At the PET-OMat-S+D3(BJ) (machine-learned potential) level, C4H8CuN2O4 [P21/c, monoclinic] (at 6 GPa) shows a V/N of 6.9 Å3/atom. Experimentally, C4H8CuN2O4 (P21/c) at ambient pressure has a volume of 8.43 Å³/atom (298 K, diffraction).
At the MACE-MPA-0 (machine-learned potential) level, PdSnTe3Se [P3m1, trigonal] shows a V/N of 26.7 Å3/atom.
According to DFT-r2SCAN, DyPo [R-3m] has a near-Fermi-level density of states (DOS, window half-width ≈ 0.4 eV) of 2.226 states/eV per atom and a maximum local spin moment of 4.226 μ_B.
At the AM05+U level, Zn2GeSn3O6 [Cm] shows a hole eff. mass (directional harmonic avg.) of 1.740 m₀.
According to DFT-PBEsol, InFe6Ge [P4/mmm, tetragonal] has a V/N of 12.4 Å3/atom.
At the DFT-HSE06 level, Re5S2Se4Te4 [P3m1] (remark: doubtful: it includes the strain energy of another functional's geometry) shows a ΔHf of 0.10 eV atom⁻¹.
At the DFT-r2SCAN level, Mn3B4 [Immm, orthorhombic] (at 4 GPa) shows a near-Fermi-level density of states (DOS, window half-width ≈ 0.2 eV) of 0.284 states/eV per atom, a spin polarisation in the vicinity of the Fermi level of 3.60 % and a maximum local spin moment of 2.515 μ_B. As measured, Mn3B4 (orthorhombic, Immm) at ambient pressure has an ordered moment of 0.44 μB (for Mn, 4.2 K, Mn II site).
At the PET-OMat-S (machine-learned potential) level, Nb4InAlC2 [P-6m2] shows a ΔHf of -0.49 eV atom⁻¹.
At the DFT-PBEsol level, Al2B2NAs3 [Amm2, orthorhombic] shows a V/N of 15.1 Å3/atom.
According to optPBE-vdW, GaAg3 [Pm-3m, cubic] has a V/N of 17.8 Å3/atom.
At the HSE12 level, Zn2CdSTe2 [C222, orthorhombic] (-1% biaxial strain in the (001) plane) shows a calculated band-gap energy of 0.93 eV.
According to PBEsol+DMFT, AlIr2Nb [Fm-3m, cubic] has a calculated band-gap energy of 0.00 eV.
At the DFT-r2SCAN level, Cu5AgNi [R3m, rhombohedral] (-1% biaxial strain in the (0001) plane) shows a near-Fermi-level density of states (DOS, window half-width ≈ 0.2 eV) of 0.416 states/eV per atom, an energy relative to the unstrained structure of 2.240 meV per atom and a mean in-plane normal stress in the tension-positive convention of -3.184 GPa.
At the PET-MAD-S 1.6+D3(BJ) (machine-learned potential) level, rhombohedral S (-1.5% biaxial strain in the (11-20) plane) shows an energy relative to the unstrained structure of 0.636 meV per atom and a mean in-plane normal stress in the tension-positive convention of -0.323 GPa.
At the r²SCAN+D3(BJ) level, NbV2S2Se4 [P3m1] (spins ferromagnetic) (remark: doubtful: it includes the strain energy of another functional's geometry) shows a ΔHf of -0.99 eV atom⁻¹.
At the MACE-MPA-0 (machine-learned potential) level, W5MoN6 [P3m1] (-1% biaxial strain in the (0001) plane) shows an energy relative to the unstrained structure of 2.887 meV per atom and a mean in-plane normal stress in the tension-positive convention of -4.088 GPa.